Computed values

Formula	Space group	Case	expt.	Theory	Remark	Vacuum work function [eV]
LaPt2GeSi	P4/nmm	(100) facet, film 8.7 angstroms in thickness	-	PBEsol	-	4.1
D023 zirconium trialuminide	I4/mmm	(100) facet, film 10.0 angstroms in thickness	ZrAl3 (phase not stated): work function 3.31 eV (1400 K, approximate)	LDA	-	4.4
WTeSe	Pm	sheet, 3 layers	-	PBE+D3(BJ)	doubtful	4.6
hcp scandium	-	(10-11) facet, film 5.0 angstroms in thickness	Sc (P63/mmc): work function 3.5 eV	PBEsol	-	3.4
iron(II) fluoride	P42/mnm	(001) facet, film 4.2 angstroms in thickness	-	PBEsol	not the ground state	4.1
RuIr	P-6m2	(11-20) surface, 6.8 Å film	-	PBEsol	-	4.8
HfTaSe2Te2	Pm	2D slab, 2-layer slab	-	PBEsol	doubtful	4.5
Si2CGe	R3m	(11-20) facet, film 5.1 angstroms in thickness	-	PBEsol	-	4.9